Within PET-MAD, Reuss's bound at 300 K, on a structure that the potential relaxed and DFT didn't, Ti3GeC2 MAX phase is found to have a bulk modulus of 170 GPa. In experiments on it, the bulk modulus is 197 GPa (powder, diamond-anvil X-ray diffraction).